DFT results

Task: estimate the PET-MAD-S 1.6 (machine-learned potential) result for InGaPAs in P3m1, No. 156 (remark: without LO-TO splitting).
Answer: ω_max(Γ) 329 cm-1

Q: What does PBE+D3 give for w-InN (ε_biax = +2% in the (0001) plane) (remark: without LO-TO splitting)?
A: The ω_max(Γ) is 525 cm-1.
As measured, InN (F-43m) has a highest zone-centre phonon of 457 cm⁻¹ (film, Raman scattering).

Task: estimate the GFN1-xTB (tight binding) result for In4Ga3AlN8 in Pm, No. 6 (remark: without LO-TO splitting).
Answer: ω_max(Γ) 510 cm-1

Task: estimate the PET-OMat-S (machine-learned potential) result for InBN2 in P3m1, No. 156 (remark: without LO-TO splitting).
Answer: ω_max(Γ) 1190 cm-1

Task: estimate the PW91 result for a sheet of AlHO2 (remark: doubtful; without LO-TO splitting).
Answer: ω_max(Γ) 1379 cm-1

Task: estimate the DFT (PBEsol) result for SrMgBr4 in P4/mmm, No. 123 (remark: doubtful; without LO-TO splitting).
Answer: ω_max(Γ) 321 cm-1

Task: estimate the DFT (PBE) result for ScInO3 in R3c, No. 161 (remark: without LO-TO splitting).
Answer: ω_max(Γ) 606 cm-1

Q: What does MACE-MPA-0 (machine-learned potential) give for GeScSbSe4 in I-4m2, No. 119 (remark: without LO-TO splitting)?
A: The ω_max(Γ) is 169 cm-1.

Q: What does vdW-DF-cx give for K2Te in Fm-3m (remark: without LO-TO splitting)?
A: The ω_max(Γ) is 115 cm-1.

Q: What does PET-OMat-S (machine-learned potential) give for TiTaO4 in Pmn21, No. 31 (remark: without LO-TO splitting)?
A: The ω_max(Γ) is 666 cm-1.

Q: What does PET-OMAD-S (machine-learned potential) give for LaPO4 in I41/amd, No. 141 (remark: without LO-TO splitting)?
A: The ω_max(Γ) is 988 cm-1.
As measured, LaPO4 (P21/c) has a highest zone-centre phonon of 1092 cm⁻¹ (powder, 295 K, infrared absorption).

Task: estimate the PET-OMat-S (machine-learned potential) result for ordered Hf0.5Zr0.5N in P-6m2, No. 187 (remark: without LO-TO splitting).
Answer: ω_max(Γ) 524 cm-1

Q: What does MACE-MPA-0 (machine-learned potential) give for Pb6S5Te in P3m1, No. 156 (remark: without LO-TO splitting)?
A: The ω_max(Γ) is 244 cm-1.

Q: What does PET-OMat-S (machine-learned potential) give for MnPtIn in P63/mmc, No. 194 (remark: without LO-TO splitting)?
A: The ω_max(Γ) is 195 cm-1.

Q: What does optB88-vdW give for ZnSnAs2 in P-4m2, No. 115 (remark: without LO-TO splitting)?
A: The ω_max(Γ) is 230 cm-1.

Q: What does SevenNet-l3i5 (machine-learned potential) give for MnFe2CoB2 in Cmm2 (remark: without LO-TO splitting)?
A: The ω_max(Γ) is 531 cm-1.